formula	symmetry	system	functional	remark	result	observed
Pb5C3Ge2	P3m1	-	DFT-LDA	-	density of states within about 0.2 eV of the Fermi level 0.212 states/eV per atom	-
Lu2InGaSe6	P-6m2	-	PET-OMAD-S+D3(BJ) (machine-learned potential)	-	volume 25.4 Å³/atom	-
ScGe2SbSe5	-	isolated sheet, under an in-plane biaxial strain of +3%	HSE	-	calculated band gap 0.93 eV	-
AgLi3	Fm-3m	-	PET-OMat-S (machine-learned potential)	-	bulk modulus 25 GPa	-
MgHgZnTe3	P3m1	-	GGA-PBE	-	density 5.538 g/cm³; mean distance to the nearest neighbour 2.766 Å; lattice constant a 4.559 Å; lattice constant c 11.21 Å; mean distance from the Mg site to its 4 nearest neighbours 2.804 Å	-
gallium(II) sulfide	R-3m	-	DFT-LDA	-	calculated smallest direct gap 1.428 eV	GaS (3-layer polytype, R-3m): band gap = 2.55 eV (film, room-temperature photoluminescence)
NaZnO4	P2/m	+1.5% uniaxial strain along [010]	DFT-LDA	-	density of states within about 0.2 eV of the Fermi level 0.733 states/eV per atom; energy relative to the unstrained cell 0.732 meV/atom; uniaxial stress, positive in tension 1.128 GPa	-
vanadium monosulfide	Cmcm	constrained to the VSe lattice	RPBE	-	largest spin moment on one atom 2.689 μB	-
NbVO4	Pc	-	SCAN	doubtful: it includes the strain energy of another functional's geometry	formation energy -2.88 eV/atom	-
SnSiO4	Pc	+4.5% (001) biaxial strain, out-of-plane dimension fixed	r²SCAN	-	mean distance to the nearest neighbour 1.677 Å; shortest distance from O to its first shell of neighbours 1.625 Å; longest distance from O to its first shell of neighbours 1.627 Å	-
MgLi2	Cmcm	-	PET-OMat-S (machine-learned potential)	-	bulk modulus 20 GPa	-
CrHf2N3	P-3m1	+3% isotropic strain within the (0001) plane	GGA-PBE	-	density of states within about 0.2 eV of the Fermi level 0.363 states/eV per atom; largest spin moment on one atom 1.785 μB; energy relative to the unstrained cell 27.57 meV/atom; mean in-plane stress, positive in tension 13.17 GPa	-
NiCo2FeB2	Fmm2	-3% (100) biaxial strain, out-of-plane dimension fixed	GGA-PBE	-	net magnetic moment 0.59 μB/atom	-
NbSiC2	P-4m2	67% unlike-species pairs, Pm ordering	GGA-PBEsol	doubtful: it includes the strain energy of another functional's geometry	energy relative to the R3m order 116.1 meV/atom	-
TaLiS3	R3c	-	vdW-DF-cx	-	volume 18.7 Å³/atom	-
SrSnF4	P21	-	GGA-PBE	-	density 4.712 g/cm³; lattice constant a 4.013 Å; lattice constant b 6.377 Å; lattice constant c 7.777 Å; β of the conventional cell 91.17 °; mean distance from the Sr site to its 6 nearest neighbours 2.543 Å	-
NiSi2	Fm-3m	+1% biaxial strain in the (111) plane	GFN1-xTB (tight binding)	without LO-TO splitting	highest zone-center phonon frequency 195 cm-1	-
nickel(II) oxide	R-3m	[0001] axis strained uniaxially by -2.4%	revPBE	doubtful: the k-points may have missed a band edge, or a crossing of bands	mean electron effective mass 1.01 m_e	-
PbCdCa3Li3	R-3m	-	RPBE	-	density of states within about 0.2 eV of the Fermi level 0.752 states/eV per atom	-
In4C2Ge	R3m	3 GPa	GGA-PBE	doubtful	density of states at the Fermi level 0.306 states/eV per atom	-
MnVP	P4/nmm	+1% isotropic strain within the (110) plane	GGA-PBEsol	-	net magnetic moment 0.35 μB/atom	-
SnGe2Si3N8	Pm	-	r²SCAN	-	lowest optical phonon at the zone centre (negative if imaginary) 93.22 cm⁻¹; mean electronic relative permittivity 4.596; long-wavelength refractive index (mean over directions) 2.144	-
MgAg2SiS4	I-4	-	SevenNet-0 (machine-learned potential)	-	bulk modulus 51 GPa	-
TiZr2HfO8	Amm2	-	GGA-PBE	-	formation energy -3.29 eV/atom	-